K2H2P2O6·H2O (P21/c): theory against experiment

### Volume
| source | value | notes |
|---|---|---|
| r²SCAN | 13.16 Å³/atom | calculated |
| experiment | 13.05 Å³/atom | 100 K, diffraction |